Computed values

Pt<sub>4</sub>Cd<sub>3</sub>Ge<sub>5</sub> (#215) was studied in GGA-PBEsol, where its E<sub>form</sub> equals -0.29 eV per atom.
MgZn<sub>2</sub>BN<sub>3</sub> (#186) was studied in r²SCAN+rVV10, where its volume per atom equals 11.8 Å3/atom.
YOs<sub>3</sub>B<sub>2</sub> (#191) was studied in GGA-PBEsol, where its theoretical density equals 14.35 g/cm³ and its DOS at the Fermi level equals 0.45 per eV per atom.
Li<sub>5</sub>Tl<sub>2</sub> (#166) was studied in r²SCAN, where its volume per atom equals 18.5 Å3/atom. Measurements on it find a volume of 18.71 Å³/atom (diffraction).